1. tetragonal NaInGeTe₄ (space group I-4): r²SCAN+rVV10 with independent particles and HSE06's gap, where absorption reaches 1 per μm (remark: by direct transitions alone, 0.66 eV above the indirect gap) photon energy at which the absorption coefficient reaches 1 μm⁻¹ 2.23 eV
2. ZnAl₂O₄ spinel: r²SCAN volume per atom 9.4 Å³/atom [measured: volume = 9.44 Å³/atom (diffraction)]
3. monoclinic KZnAsO₄ (space group Cc): r²SCAN electronic dielectric permittivity εel (r2SCAN meta-GGA) 2.77
4. orthorhombic Cs₂Se₃ (cesium selenide) (space group Cmc2₁): DD-RSH-CAM with spin-orbit coupling calculated band gap Eg 2.36 eV